Simulation summary

Formula, Symmetry, Case, Functional, Remark, Average volume per atom [Å^3/atom], measured
Zr6B3N2, C2/m, -, MACE-MPA-0 (machine-learned potential), -, 14.8, -
orthorhombic C2Cl4N3P, Cmcm, pressurized to 0.5 GPa, r²SCAN+rVV10, -, 18.3, -
rhombohedral GeSnSTe, R3m, -, DFT (r2SCAN), -, 26.8, -
cubic GaCu3, Fm-3m, -, PET-MAD-S 1.6 (machine-learned potential), -, 12.1, -
cubic NiGe (nickel monogermanide), P213, -, PET-OMat-S (machine-learned potential), -, 13.2, NiGe (Pnma): volume 13.40 Å³/atom (diffraction)
monoclinic V2Nb2C3, C2/m, -, hybrid DFT (HSE06), -, 11.2, -
monoclinic Cu3Ni4Co, P2/m, +2% isotropic strain within the (001) plane, EAM (force field), -, 11.6, -
orthorhombic Pd2CeCaAs2, Pmma, -, DFT (PBEsol), -, 20.3, -
Hf2TiSi2, C2/m, -, DFT (PBEsol), -, 17.0, -
tetragonal HfZrO4 (hafnium zirconate), I41/a, -0.5% isotropic strain within the (001) plane, MACE-MPA-0 (machine-learned potential), -, 11.5, -
rhombohedral Ru4Y3Sb, R-3m, -, DFT (PBEsol), -, 18.0, -
monoclinic Ga2IBr, C2/m, -, HSE06+D3, -, 35.8, -
orthorhombic Ga2Ca5P4, Cmce, pressurized to 2 GPa, DFT (r2SCAN), -, 25.9, -
hexagonal Sn4C2AsSe, P-6m2, -, DFT-LDA, -, 18.6, -
monoclinic Mn2CoFe3, C2/m, -, CHGNet 0.3.0 (machine-learned potential), -, 10.5, -
tetragonal Ni2PdCu3Fe6, P4/mmm, -1.5% isotropic strain within the (001) plane, DFT (PBEsol), -, 11.3, -
monoclinic Sn3In3Co4, P2/c, -, DFT (PBEsol), -, 17.1, -
trigonal Cu2Ni7, P-31m, pressurized to 12 GPa, DFT (r2SCAN), -, 10.2, -
hexagonal CuFeSr2P2, P-6m2, -, DFT (r2SCAN), not the ground state, 21.3, -
triclinic C16H10ZnN4O2, P-1, uniaxial strain ε = +2.4% along [100], rVV10, doubtful: the cell isn't fully relaxed, 9.9, -
orthorhombic Co6PdPt5, Immm, +0.8% isotropic strain within the (001) plane, DFT (PBEsol), -, 13.0, -
Fe2CoGe, P4/mmm, -, HSE03, doubtful, 12.9, -
rhombohedral Ti2S3 (dititanium trisulfide), R-3, -, DFT (r2SCAN), -, 17.7, -
hexagonal Al2Au3La, P6/mmm, -, DFT (PBEsol), -, 19.6, -
monoclinic VZr2HfN4, Cm, uniaxial strain ε = -1.5% along [100], PET-OMat-S (machine-learned potential), -, 11.2, -
tetragonal CoIr3, I4/mmm, uniaxial strain ε = -1% along [001], DFT (r2SCAN), doubtful, 13.5, -
CrFeNi6, P4/mmm, -, DFT (PBEsol), -, 10.6, -
orthorhombic Pt2B, Pnnm, pressurized to 4 GPa, DFT (PBEsol), -, 12.7, -
Mg2SnS4, I-42m, -, DFT (r2SCAN), -, 25.3, -
ZrTa2Mo2C5, C2/m, -, DFT (PBEsol), -, 11.0, -
tetragonal ScSi2 (scandium disilicide), I41/amd, -, PET-MAD-S 1.6 (machine-learned potential), -, 17.1, ScSi2 (P6/mmm): volume 15.02 Å³/atom (diffraction)
trigonal BiAg4Au5, P3m1, -, DFT (r2SCAN), -, 21.1, -